DFT results

r²SCAN predicts that GeMgSr [Pnma, #62] has a static dielectric constant ε$_{0}$ of 28.0.

r²SCAN gives CaS$_{2}$Y [R$\bar{3}$m, #166] an energy width ΔE of the transparent range above the lowest plasmon resonance of 1.74 eV, a width of the spectral range with hyperbolic behavior of 0.00 eV, a CIELAB chroma of 63, a lightness index L* of 54, an a* of 41 and a CIELAB b* of 47.

HSE06 predicts that Cl$_{6}$NaRb$_{2}$Y [Fm$\bar{3}$m, #225] has a theoretical E$_{gap}$ of 6.50 eV.

r²SCAN gives HfTi3Os4 [Im-3m] a bulk resistivity at room temperature of 4.8 μΩ cm.

As measured, AlCu2GaTe4 (alloy, I-42d) has a band gap of 1.45 eV (nanostructure). HSE06 gives AlCu$_{2}$GaTe$_{4}$ [I$\bar{4}$2m, #121] a theoretical E$_{gap}$ of 1.05 eV.

r²SCAN gives the (101) surface of Ho3TaO7 [C2221] a surface energy σ of 0.96 J m⁻².

r²SCAN+rVV10 predicts that Rb3PtSb [Cmcm] has a calculated density of 4.84 g cm⁻³, a cohesive energy (E$_{coh}$) of 2.61 eV/atom and a D(E$_{F}$) of 0.128 per eV per atom.

r²SCAN predicts that NiPTh$_{2}$ [Amm2, #38] has a formation energy of -0.92 eV/atom.

Boltzmann equation in r²SCAN gives NaZnInTe3 [Cc] (temperature: 300) an average lattice thermal conductivity at 300 K (r2SCAN) of 0.98 W/m·K, a lattice contribution to the thermal conductivity along the least conducting axis at 300 K, calculated by solving the BTE with the r²SCAN functional of 0.94 W/m·K, a κ$_{ph}$ anisotropy ratio (max/min, 300 K, r2SCAN-BTE) of 1.12, an average phonon broadening relative to mode frequency at 300 K from the BTE with the r2SCAN functional of 4.0 % and a relative coherence contribution to the lattice thermal conductivity at 300 K (BTE, r2SCAN) of 11 %.

HSE06 predicts that mercurous molybdate [C2/c, #15] has a theoretical E$_{gap}$ of 3.25 eV.

PBEsol, harmonic predicts that lithium boron nitride [C2/m, #12] has a softest optical mode frequency at q = 0 in GGA-PBEsol (negative if unstable) of 94 cm⁻¹, a highest zone-centre vibrational frequency in PBEsol neglecting LO–TO splitting of 1697 cm⁻¹, a lowest cell-doubling zone-boundary phonon frequency from PBEsol (imaginary frequencies given as negative) of -78 cm⁻¹, a largest imaginary phonon frequency from PBEsol (shown as negative, 0 if none) of -78 cm⁻¹ and a maximum lattice vibrational frequency at the PBEsol level of 1801 cm⁻¹.

PBEsol with the coupling to phonons predicts that BiNb$_{3}$ [Pm$\bar{3}$n, #223] has a Sommerfeld coefficient of 4.52 mJ/(mol K²).

r²SCAN+rVV10 gives PbIBr [Pnma] a calculated density of 6.81 g cm⁻³, a decomposition energy (negative if stable) of -2 meV/atom and a cohesive energy (E$_{coh}$) of 2.91 eV/atom.

r²SCAN+rVV10 predicts that Li$_{2}$O$_{13}$Si$_{6}$ [Aem2, #39] has a formation energy of -2.95 eV/atom.

r²SCAN gives SrCuGe3 [I4mm] a formation energy of -0.34 eV/atom.

r²SCAN predicts that Ba$_{3}$F$_{2}$N$_{2}$Sr [Cm, #8] has a static dielectric constant ε$_{0}$ of 45.2.